Hf2OsIn [P4/mmm, no. 123]
functional: HSE06 hybrid DFT
calculated E_gap: 0.00 eV

CoNiSe3 [R-3]
functional: r2SCAN meta-GGA
heat of formation: -0.29 eV/atom

CdHgSSe [P3m1, no. 156], -1.6% biaxial strain parallel to (0001)
functional: DFT (PBEsol)
ΔE vs. the undeformed cell: 3.914 meV/atom
mean in-plane normal stress in the tension-positive convention: -1.393 GPa

ZrSi2-type hafnium digermanide
functional: DFT-LDA
remark: doubtful: it includes the strain energy of another functional's geometry
heat of formation: -0.57 eV/atom

La2Rh4FeSb3 [P-4m2], on the lattice of La2Rh4FeAs3
functional: r2SCAN meta-GGA
bulk modulus: 227 GPa

Cd2Sn2STe3 [P4mm], on the lattice of Pb2Sn2STe3
functional: v2-sregTM
589 nm reflectivity: 46.09 %
index of refraction at 589 nm: 3.666
index of refraction at 193 nm: 1.231
absorption index k at 193 nm: 1.780

Nb6W5Ni [Immm, no. 71]
functional: HSE06 hybrid DFT
heat of formation: 0.00 eV/atom

KHg2PSe4 [I222, no. 23]
functional: HSE06 hybrid DFT
V/N: 28.4 A^3/atom

GaPbBi2 [Fm-3m]
functional: r2SCAN meta-GGA
calculated E_gap: 0.00 eV

CdSiAs2 (cadmium silicon arsenide) [Cm, no. 8]
functional: DFT (PBEsol)
density ρ: 4.912 g/cm^3
nearest-neighbor distance averaged over all atoms: 2.407 Å
experimental value: CdSiAs2 (chalcopyrite, I-42d): density 5.117 g/cm³ (X-ray)

Ru3Ga2B2 [Cmmm], +3.6% uniaxial strain along [001]
functional: HSE06 hybrid DFT
D(E) averaged from about 0.2 eV below to about 0.2 eV above E_F: 0.347 states/eV per atom
ΔE vs. the undeformed cell: 14.73 meV/atom
σ_uniaxial (tensile > 0): 10.50 GPa

C18H14O2Se2 [P-1, no. 2], ε_biax = +3% in the (001) plane, all other strains zero
functional: r²SCAN+D3(BJ)
ΔE vs. the undeformed cell: 1.726 meV/atom
mean in-plane normal stress in the tension-positive convention: 0.745 GPa

Zr2Pd2InP [I-42d], +2.25% biaxial strain in the (100) plane, other dimensions held
functional: HSE06 hybrid DFT
calculated lowest direct bandgap: 0.631 eV
median energy of optical transitions: 2.686 eV

Ag2CuSbSe4 [Amm2, no. 38]
functional: r2SCAN meta-GGA
calculated E_gap: 0.00 eV

CO2 (carbon dioxide) [Pbcn, no. 60], under an applied pressure of 4.5 GPa
functional: rVV10
remark: without LO-TO splitting
highest phonon wavenumber at q = 0 (without LO–TO splitting): 2329 cm-1
experimental value: CO2 (alpha-CO2 (cubic), Pa-3): highest zone-centre phonon 2344 cm⁻¹ (film, 65 K, infrared transmission spectroscopy)

Cs5AuO2Te [P4/mmm, no. 123], uniaxially strained by +0.75% along [001]
functional: revTPSS
calculated lowest direct bandgap: 1.446 eV

TiCuGa2 [Cmcm, no. 63], in the ScCuGa2 lattice
functional: HSE12
calculated E_gap: 0.00 eV

C12H12N2Te2 [P-1, no. 2], under an applied pressure of 3 GPa
functional: rVV10
V/N: 9.8 A^3/atom
experimental value: C12H12N2Te2 (P-1) at ambient pressure: volume 11.63 Å³/atom (93 K, diffraction)

VCuO2 [P6_3/mmc, no. 194], in the ScCuO2 lattice
functional: DFT (PBEsol)
remark: doubtful
maximum spin magnetic moment on a single atom: 1.587 μ_B

orthorhombic germanium selenide
functional: DD-RSH-CAM
calculated lowest direct bandgap: 1.311 eV
experimental value: smallest direct gap 1.15 eV (single crystal, room-temperature absorption)

Ba3Sn2O7 [Cmmm, no. 65], -0.8% biaxial strain parallel to (100)
functional: MACE-MPA-0 (machine-learned potential)
ΔE vs. the undeformed cell: 0.787 meV/atom
mean in-plane normal stress in the tension-positive convention: -0.982 GPa

YGaSnSi [P4/mmm], on the lattice of YGaSiGe
functional: HISS+SOC
remark: doubtful: the k-mesh, or the interpolation on it, may be too coarse
D(E) averaged from about 0.2 eV below to about 0.2 eV above E_F: 0.395 states/eV per atom

Ni4AgSe8 [F-43m, no. 216], uniaxially strained by +2.4% along [111]
functional: r2SCAN meta-GGA
D(E) averaged from about 0.4 eV below to about 0.4 eV above E_F: 0.555 states/eV per atom
ΔE vs. the undeformed cell: 2.292 meV/atom
σ_uniaxial (tensile > 0): 1.595 GPa

HfSnS2Se2 [Cm, no. 8]
functional: HSE06+D3(BJ)
heat of formation: -1.06 eV/atom

Mg4ZnCdSe6 [C2, no. 5]
functional: MACE-MPA-0 (machine-learned potential)
heat of formation: -0.97 eV/atom

In3Se [Imm2, no. 44]
functional: r2SCAN meta-GGA
V/N: 27.4 A^3/atom

PtNi7 [Cmmm, no. 65]
functional: PET-OMat-S (machine-learned potential)
lowest q = 0 optical phonon frequency ν_opt (minus sign if imaginary): 117.9 cm-1

MgZn4Se2Te3 [C2/m, no. 12], under an applied pressure of 1.5 GPa
functional: r2SCAN meta-GGA
cell parameter a: 13.12 Å
b-axis length: 3.865 Å
lattice constant c: 9.732 Å
density ρ: 6.322 g/cm^3
nearest-neighbor distance averaged over all atoms: 2.695 Å
mean Mg-site bond distance (CN = 6): 2.799 Å

MgZrF6 [P4/mmm], +2.4% biaxial strain in the (001) plane, other dimensions held
functional: r2SCAN meta-GGA
ΔE vs. the undeformed cell: 14.29 meV/atom
mean in-plane normal stress in the tension-positive convention: 5.365 GPa

AlCl3 (aluminum chloride) [P2_1/c, no. 14], under an applied pressure of 8 GPa
functional: evGW0@PBEsol
calculated lowest direct bandgap: 6.751 eV

AlGa5N5As [P3m1, no. 156], under an applied pressure of 6 GPa
functional: HSE06 hybrid DFT
calculated E_gap: 0.00 eV

C2H6N10O2 [P-1, no. 2], under an applied pressure of 4 GPa
functional: DD-RSH-CAM
calculated lowest direct bandgap: 6.029 eV